Calculated properties

r2SCAN meta-GGA predicts that the (110) surface of PtRhMo (space group No. 107) (t_film = 5.8 Å) has a WF of 4.94 eV.

r2SCAN+SOC predicts that the (110) surface of B2 VRu (space group Pm-3m) (8.4 Å film) has a WF of 4.69 eV.

DFT (PBEsol) gives the (001) surface of perovskite SrIrO3 (space group Pnma) (5.5 Å film) a WF of 4.26 eV. In experiments on SrIrO3 (orthorhombic perovskite, Pnma), the work function is 5.3 eV (film, XPS secondary electron cut-off).

DFT (PBEsol) predicts that the (001) surface of Ni2GeSi (space group P21/m) (17.0 Å film) has a WF of 4.51 eV.

r2SCAN meta-GGA predicts that the (101) surface of Bi₂Ti (space group No. 140) (t_film = 4.5 Å) has a WF of 4.18 eV.

r2SCAN meta-GGA predicts that the (110) surface of YMg₃Ca₂ (space group No. 123) (t_film = 5.4 Å) has a WF of 3.23 eV.

DFT (PBEsol) gives the (100) surface of HfZrNb2Si2 (space group I4mm) (5.7 Å film) a WF of 4.00 eV.

r2SCAN meta-GGA predicts that the (110) surface of Al₃RhRu₂ (space group No. 123) (t_film = 8.4 Å) has a WF of 4.73 eV.